First-principles data

vanadyl molybdate (#85) by DFT-PBEsol -> unit-cell edge length a 6.595 angstrom, lattice parameter c 4.372 angstrom, volumetric mass density 3.962 g/cm^3, mean nearest-neighbor separation 1.726 angstrom, mean Mo–neighbor distance (4 nearest neighbors) 1.774 angstrom [experiment: a = 6.608, c = 4.265 Å]
SnPdHf (#186) by DFT-r2SCAN -> unit-cell edge length a 4.478 angstrom, lattice parameter c 6.898 angstrom
Ag2TeS3 (Cc) by DFT-HSE06 -> unit-cell edge length a 6.857 angstrom, lattice parameter b 11.66 angstrom, lattice parameter c 8.012 angstrom, interaxial angle β in the conventional cell 114.0 deg [experiment: a = 6.783, b = 11.567, c = 7.693 Å (single crystal, 300 K, single-crystal X-ray diffraction, on the paper's own axes)]
geikielite (MgTiO3) (R-3) by DFT-HSE06 -> unit-cell edge length a 5.043 angstrom, lattice parameter c 13.87 angstrom, volumetric mass density 3.920 g/cm^3, mean nearest-neighbor separation 1.896 angstrom, closest atom–atom distance 1.858 angstrom [experiment: a = 5.054, c = 13.898 Å (geikielite, ilmenite type, 299 K, X-ray diffraction), density 3.895 g/cm³ (geikielite, 299 K, X-ray cell volume)]
NiAs-type nickel polonide, Au atom occupying a Ni lattice site, 1 in every 16 substituted by DFT-r2SCAN -> unit-cell edge length a 4.205 angstrom, lattice parameter c 5.386 angstrom, doped-site bond distance d_avg, averaged over the 8 nearest neighbours 2.864 angstrom, ΔV_atom/V_atom 2.130 %
CrMn4O8 (#12) by DFT-r2SCAN (remark: not the ground state) -> unit-cell edge length a 10.26 angstrom, lattice parameter b 5.732 angstrom, lattice parameter c 6.040 angstrom
Pt2CuS4 (P2/m), Ag substituting for Cu, 16.7% Ag by DFT-HSE06 -> unit-cell edge length a 6.230 angstrom, lattice parameter b 6.980 angstrom, lattice parameter c 6.529 angstrom, doped-site bond distance d_avg, averaged over the 4 nearest neighbours 2.495 angstrom, ΔV_atom/V_atom 1.377 %
NiAg2Al5 (R3m) by DFT-r2SCAN -> unit-cell edge length a 2.853 angstrom, lattice parameter c 52.56 angstrom